Computed values

Q: What does DFT (r2SCAN) give for TaCu₃ (P6̄m2, No. 187)?
A: The elastic constant C13 is 108.1 GPa, the elastic constant C33 is 257.2 GPa, the elastic constant C44 is 51.20 GPa, the ν_VRH is 0.387, the polycrystalline P-wave velocity is 4.241 km/s and the aggregate shear-wave velocity VS is 1.821 km/s.

Task: estimate the DFT (PBEsol) result for PbCuSeF (P4/nmm, No. 129).
Answer: elastic constant C13 62.23 GPa, elastic constant C33 80.12 GPa, elastic constant C44 21.14 GPa, ν_VRH 0.366, polycrystalline P-wave velocity 3.459 km/s and aggregate shear-wave velocity VS 1.591 km/s

Task: estimate the rev-vdW-DF2 result for 1T-PdS₂.
Answer: elastic constant C13 38.61 GPa, elastic constant C33 59.33 GPa, elastic constant C44 34.59 GPa and ν_VRH 0.259

Task: estimate the DFT (r2SCAN) result for YTiPt₂ (P4/mmm, No. 123) (on the lattice of YHfPt2).
Answer: elastic constant C13 85.72 GPa, elastic constant C33 181.6 GPa, elastic constant C44 19.55 GPa, ν_VRH 0.378, polycrystalline P-wave velocity 3.576 km/s and aggregate shear-wave velocity VS 1.584 km/s

Q: What does DFT (PBEsol) give for ZrCdMg₂ (P4/mmm, No. 123)?
A: The elastic constant C13 is 50.89 GPa, the elastic constant C33 is 93.57 GPa, the elastic constant C44 is 54.88 GPa and the ν_VRH is 0.310.

Task: estimate the DFT (r2SCAN) result for CaYPTe (R3m, No. 160).
Answer: elastic constant C13 35.25 GPa, elastic constant C33 102.4 GPa, elastic constant C44 44.89 GPa, ν_VRH 0.219, polycrystalline P-wave velocity 5.103 km/s and aggregate shear-wave velocity VS 3.060 km/s

Q: What does DFT (PBEsol) give for Mg3Cd4Se7 (R3m)?
A: The elastic constant C13 is 35.03 GPa, the elastic constant C33 is 78.88 GPa, the elastic constant C44 is 13.29 GPa, the ν_VRH is 0.362, the polycrystalline P-wave velocity is 3.874 km/s and the aggregate shear-wave velocity VS is 1.803 km/s.

Task: estimate the DFT (r2SCAN) result for Au₂AlGaO₄ (R3̄m, No. 166).
Answer: elastic constant C13 108.3 GPa, elastic constant C33 490.3 GPa, elastic constant C44 31.17 GPa, ν_VRH 0.338, polycrystalline P-wave velocity 5.282 km/s and aggregate shear-wave velocity VS 2.614 km/s

Q: What does DFT (PBEsol) give for MnCo₃ (P6₃/mmc, No. 194) (remark: doubtful)?
A: The elastic constant C13 is 101.1 GPa, the elastic constant C33 is 458.1 GPa, the elastic constant C44 is 102.0 GPa, the largest atomic spin magnetic moment is 2.025 μ_B, the ν_VRH is 0.250 and the polycrystalline P-wave velocity is 6.520 km/s.
In the lab, Co0.75Mn0.25 (alloy, Fm-3m) shows an ordered moment of 0.6 μB (for Co, average moment).

Q: What does DFT (r2SCAN) give for LiMgBN₂ (I4̄m2, No. 119)?
A: The elastic constant C13 is 67.62 GPa, the elastic constant C33 is 180.5 GPa, the elastic constant C44 is 10.60 GPa, the ν_VRH is 0.366, the polycrystalline P-wave velocity is 8.082 km/s and the aggregate shear-wave velocity VS is 3.719 km/s.

Task: estimate the DFT (r2SCAN) result for Pt2PdMn3 (P3m1) (remark: not the ground state).
Answer: elastic constant C13 80.34 GPa, elastic constant C33 273.1 GPa, elastic constant C44 43.15 GPa, largest atomic spin magnetic moment 4.086 μ_B, ν_VRH 0.343 and polycrystalline P-wave velocity 4.022 km/s

Q: What does DFT (PBEsol) give for Ti4CoPd (P4/mmm)?
A: The elastic constant C13 is 139.7 GPa, the elastic constant C33 is 179.8 GPa, the elastic constant C44 is 84.83 GPa, the largest atomic spin magnetic moment is 0.478 μ_B, the ν_VRH is 0.334 and the polycrystalline P-wave velocity is 5.904 km/s.

Q: What does DFT (r2SCAN) give for BeCd₆Te₇ (R3, No. 146)?
A: The elastic constant C13 is 27.68 GPa, the elastic constant C33 is 73.77 GPa, the elastic constant C44 is 14.38 GPa, the ν_VRH is 0.329, the polycrystalline P-wave velocity is 3.383 km/s and the aggregate shear-wave velocity VS is 1.710 km/s.

Q: What does DFT (r2SCAN) give for FeNi₅ (P6̄2m, No. 189)?
A: The elastic constant C13 is 124.5 GPa, the elastic constant C33 is 400.0 GPa, the elastic constant C44 is 73.32 GPa, the largest atomic spin magnetic moment is 3.131 μ_B, the ν_VRH is 0.317 and the polycrystalline P-wave velocity is 6.079 km/s.

Task: estimate the DFT (PBEsol) result for UCoSb2 (P4/nmm) (remark: not the ground state).
Answer: elastic constant C13 61.10 GPa, elastic constant C33 148.3 GPa, elastic constant C44 26.52 GPa, largest atomic spin magnetic moment 1.185 μ_B, ν_VRH 0.325 and polycrystalline P-wave velocity 3.811 km/s

Task: estimate the hybrid DFT (HSE06) result for HfCdMg₂ (P4/mmm, No. 123) (on the lattice of TiCdMg2).
Answer: elastic constant C13 58.38 GPa, elastic constant C33 133.3 GPa, elastic constant C44 66.33 GPa and ν_VRH 0.364

Q: What does DFT (PBEsol) give for LuCuO2 (P63/mmc)?
A: The elastic constant C13 is 102.6 GPa, the elastic constant C33 is 318.7 GPa, the elastic constant C44 is 13.90 GPa and the ν_VRH is 0.374.

Q: What does DFT (PBEsol) give for Ba₂BiBr (R3̄m, No. 166)?
A: The elastic constant C13 is 16.44 GPa, the elastic constant C33 is 22.61 GPa, the elastic constant C44 is 16.90 GPa, the ν_VRH is 0.261, the polycrystalline P-wave velocity is 2.603 km/s and the aggregate shear-wave velocity VS is 1.481 km/s.

Task: estimate the DFT (PBEsol) result for Mn₂Fe₃Ni₅ (P4/mmm, No. 123).
Answer: elastic constant C13 158.8 GPa, elastic constant C33 354.8 GPa, elastic constant C44 156.0 GPa, largest atomic spin magnetic moment 2.542 μ_B, ν_VRH 0.268 and polycrystalline P-wave velocity 6.301 km/s

Q: What does BLYP give for CsBrF₂ (P6₃/mmc, No. 194)?
A: The elastic constant C13 is 11.40 GPa, the elastic constant C33 is 21.93 GPa, the elastic constant C44 is 1.08 GPa, the ν_VRH is 0.416, the polycrystalline P-wave velocity is 2.314 km/s and the aggregate shear-wave velocity VS is 0.877 km/s.

Q: What does DFT (PBEsol) give for LiCdBN2 (I-4m2)?
A: The elastic constant C13 is 70.93 GPa, the elastic constant C33 is 150.6 GPa, the elastic constant C44 is 9.76 GPa, the ν_VRH is 0.392, the polycrystalline P-wave velocity is 5.461 km/s and the aggregate shear-wave velocity VS is 2.304 km/s.

Q: What does DFT (r2SCAN) give for Fe₅Pt₄Ni (P4/mmm, No. 123)?
A: The elastic constant C13 is 162.0 GPa, the elastic constant C33 is 309.9 GPa, the elastic constant C44 is 100.7 GPa, the largest atomic spin magnetic moment is 3.264 μ_B, the ν_VRH is 0.322 and the polycrystalline P-wave velocity is 4.888 km/s.

Q: What does hybrid DFT (HSE06) give for AgAu3Al4O8 (R-3m)?
A: The elastic constant C13 is 88.21 GPa, the elastic constant C33 is 522.4 GPa, the elastic constant C44 is 33.94 GPa, the ν_VRH is 0.317, the polycrystalline P-wave velocity is 5.756 km/s and the aggregate shear-wave velocity VS is 2.982 km/s.

Q: What does DFT (PBEsol) give for CsRbOsCl₄Br₂ (I4̄m2, No. 119)?
A: The elastic constant C13 is 9.01 GPa, the elastic constant C33 is 17.38 GPa, the elastic constant C44 is 7.89 GPa, the largest atomic spin magnetic moment is 1.220 μ_B, the ν_VRH is 0.275 and the polycrystalline P-wave velocity is 2.181 km/s.

Task: estimate the DFT (PBEsol) result for Mn₆Te₅S (R32, No. 155) (remark: not the ground state).
Answer: elastic constant C13 23.97 GPa, elastic constant C33 54.72 GPa, elastic constant C44 39.96 GPa, largest atomic spin magnetic moment 3.404 μ_B, ν_VRH 0.210 and polycrystalline P-wave velocity 3.351 km/s

Task: estimate the DFT (PBEsol) result for TlHgSbBr₆ (P312, No. 149).
Answer: elastic constant C13 12.31 GPa, elastic constant C33 14.86 GPa, elastic constant C44 5.98 GPa, ν_VRH 0.369, polycrystalline P-wave velocity 2.025 km/s and aggregate shear-wave velocity VS 0.923 km/s

Q: What does DFT (PBEsol) give for Rh₄Co₂In₂BC (I4/mmm, No. 139)?
A: The elastic constant C13 is 135.6 GPa, the elastic constant C33 is 375.8 GPa, the elastic constant C44 is 84.95 GPa, the largest atomic spin magnetic moment is 0.391 μ_B, the ν_VRH is 0.310 and the polycrystalline P-wave velocity is 5.897 km/s.

Task: estimate the DFT (PBEsol) result for Sc₃Mn₂Ag (P4/mmm, No. 123).
Answer: elastic constant C13 72.49 GPa, elastic constant C33 101.9 GPa, elastic constant C44 53.10 GPa, largest atomic spin magnetic moment 1.945 μ_B, ν_VRH 0.312 and polycrystalline P-wave velocity 4.872 km/s

Task: estimate the DFT (PBEsol) result for VFeGa (I4mm, No. 107).
Answer: elastic constant C13 174.3 GPa, elastic constant C33 232.5 GPa, elastic constant C44 115.3 GPa, ν_VRH 0.304, polycrystalline P-wave velocity 6.328 km/s and aggregate shear-wave velocity VS 3.355 km/s

Task: estimate the DFT (r2SCAN) result for Ca₃GeSe₄ (P4/mmm, No. 123).
Answer: elastic constant C13 18.42 GPa, elastic constant C33 121.2 GPa, elastic constant C44 25.70 GPa, ν_VRH 0.228, polycrystalline P-wave velocity 4.938 km/s and aggregate shear-wave velocity VS 2.930 km/s

Q: What does rev-vdW-DF2 give for ZrS₂ (P6₃mc, No. 186)?
A: The elastic constant C13 is 9.73 GPa, the elastic constant C33 is 36.60 GPa, the elastic constant C44 is 6.69 GPa and the ν_VRH is 0.253.

Task: estimate the rev-vdW-DF2 result for CdS (R3̄m, No. 166).
Answer: elastic constant C13 10.04 GPa, elastic constant C33 26.69 GPa, elastic constant C44 5.57 GPa and ν_VRH 0.347
Experimentally, CdS (hexagonal, P63mc) has a Poisson's ratio of 0.38 (293 K, polycrystal average from single-crystal data).